Q: What does r2SCAN meta-GGA give for tetragonal ZnCd2Mg2Se5 (I-4m2, #119)?
A: The conduction-band effective mass is 0.16 m_e.

Q: What does mBEEF give for Ba3OS2 (P-3m1) (+1.6% uniaxial strain along [1-100])?
A: The strain-induced change in total energy is 0.634 meV/atom and the σ_uniaxial (tensile > 0) is 0.500 GPa.

Task: estimate the PET-OMat-S (machine-learned potential) result for YAlC (Cmcm).
Answer: compression modulus 95 GPa

Q: What does r2SCAN meta-GGA give for rhombohedral ZnHgMg2S4 (R3m, #160)?
A: The hole eff. mass (directional harmonic avg.) is 0.499 m_e.

Q: What does MACE-MPA-0 (machine-learned potential) give for rhombohedral ZnHg2Mg2S5 (R3m, #160) (-2.25% biaxial strain parallel to (11-20), zero out-of-plane strain)?
A: The strain-induced change in total energy is 9.910 meV/atom and the average in-plane stress (tensile positive) is -3.046 GPa.

Q: What does HSE06 hybrid DFT give for Ba2Au3Pb (Pmm2)?
A: The lowest zone-centre optic mode frequency (negative when imaginary) is 35.84 cm-1.

Q: What does BLYP give for tetragonal VCu2LiSe4 (P-42m, #111) (remark: doubtful)?
A: The hole eff. mass (directional harmonic avg.) is 0.820 m_e.

Task: estimate the DFT (PBEsol) result for monoclinic Al3GaN4 (C2/m, #12) (under 4 GPa) (remark: without LO-TO splitting).
Answer: highest phonon wavenumber at q = 0 (without LO–TO splitting) 731 cm-1

Task: estimate the HSE06 hybrid DFT result for orthorhombic Au2Cs3Br (Immm, #71) (remark: without LO-TO splitting).
Answer: highest phonon wavenumber at q = 0 (without LO–TO splitting) 68 cm-1

Q: What does PET-MAD-S 1.6 (machine-learned potential) give for Ti4Ru (I4/m)?
A: The compression modulus is 131 GPa.

Q: What does r2SCAN meta-GGA give for rhombohedral AlPd2La (R-3m, #166)?
A: The mean density of states in a window of roughly ±0.2 eV centred on E_F is 0.523 states/eV per atom, the average v_F is 5.475 10⁵ m/s, the Drude ħω_p (rms average over x, y and z) is 5.240 eV, the in-plane Drude plasma frequency is 5.829 eV, the free-carrier plasma energy in the c direction is 3.796 eV and the ρ × λ (directional average) is 12.24 10⁻¹⁶ Ω m².

Task: estimate the AM05 result for SrCuSeF (P4/nmm).
Answer: volume per atom 18 A^3/atom
As measured, it has a volume of 18.25 Å³/atom (diffraction).